orthorhombic La₂SiN₃ [Cmce, orthorhombic] by DFT (r2SCAN) → calculated density 6.43 g/cm^3
tetragonal ordered Mg₀.₅Zn₀.₅Te [P4̄m2, tetragonal] by HSEsol → static k value 9
tetragonal YOF by hybrid DFT (HSE06) → valence-band Nv*K* at the HSE06 level 11.2, hole mass mh along the lowest-mass direction with the HSE06 hybrid functional 1.18 m_0, largest principal hole effective mass (HSE06) 31.84 m_0, HSE06 minimum direct VB1–VB2 splitting near the VBM 0.60 eV, assured p-type complexity factor at the HSE06 level 8.9, assured hole density-of-states effective mass (HSE06) 6.67 m_0
MgNi5Be4 [P4/mmm] by DFT (r2SCAN) → net spin moment 0.0 μB/atom
rhombohedral Al₁₀CdO₁₆ [R3m, rhombohedral], (101̄1) facet by DFT (r2SCAN) → specific surface energy 1.5 J/m2
hexagonal WC [P6̄m2, hexagonal] by DFT (r2SCAN) → shear modulus 296 GPa, Young modulus 715 GPa [measured: shear modulus 270 GPa (298 K), Young's modulus 700 GPa (approximate)]
cubic AlV₆Ge [Pm3̄, cubic], (221) facet by DFT (r2SCAN) → specific surface energy 2.3 J/m2
Bi(N3)3 [P-1] by DFT (r2SCAN) → net spin moment 0.0 μB/atom
MnV2O4 [Fd-3m] by DFT (r2SCAN) → calculated minimum direct energy gap 0.54 eV
chalcopyrite ZnSiP₂ [I4̄2d, tetragonal], temperature: 300 by Boltzmann equation in the hybrid HSE06 → mean phonon thermal conductivity at 300 K from Boltzmann transport with the HSE06 hybrid functional 27.46 W m-1 K-1, HSE06-BTE phonon thermal conductivity at 300 K, minimised over all directions 27.19 W m-1 K-1, κL,max/κL,min at 300 K (HSE06, BTE) 1.03, mean relative phonon linewidth at 300 K (BTE, HSE06) 0.62 %, off-diagonal fraction κOD/κL at 300 K from phonon Boltzmann transport at the HSE06 level 0.57 %
chalcopyrite MgSiP₂ by HSEsol → calculated minimum direct energy gap 1.85 eV, calculated density 2.32 g/cm^3, E_hull (compound itself excluded from the hull) -65 meV/atom [measured: band gap 2.34 eV (chalcopyrite, UV-vis-NIR transmittance), density 2.3 g/cm³ (chalcopyrite, 298 K, X-ray)]
BaZnOTe [P63mc], compare: mixture by DFT-PBEsol → volume V from the PBE functional revised for solids (PBEsol) 25.01 Å3/atom, PBEsol formation enthalpy ΔHf at 0 K -1.661 eV per atom
hexagonal Ir₃Re [P6₃/mmc, hexagonal] by DFT (r2SCAN) → mean atomic volume 14 Å3/atom
orthorhombic Sn₂CuSr [Cmcm, orthorhombic] by r2SCAN, from the Fermi surface → direction-averaged plasma frequency 4.63 eV
orthorhombic Al₅Co₆Mn [Cmmm, orthorhombic] by r2SCAN+DMFT at 600 K with a fixed double counting (remark: sensitive to the assumed scattering) → thermoelectric power factor S²σ of the paramagnetic phase at 600 K from DMFT 1.3 μW/(cm K²)
pabstite (SnBaSi₃O₉) by DFT (r2SCAN) → lattice thermal conductivity along the a axis at 300 K from the Boltzmann transport equation with r2SCAN 2.87 W m-1 K-1, phonon thermal conductivity along b at 300 K from r²SCAN Boltzmann transport calculations 2.87 W m-1 K-1, phonon thermal conductivity along the c axis at 300 K from r2SCAN Boltzmann transport calculations 4.48 W m-1 K-1, phonon mean free path at 50% cumulative lattice thermal conductivity at 300 K (BTE, r2SCAN) 32.9 nm, isotopically pure average lattice thermal conductivity at 300 K (r2SCAN, BTE) 3.45 W m-1 K-1, relative weight of four-phonon processes in the scattering of heat-conducting phonons at 300 K (r2SCAN Boltzmann transport) 7.7 %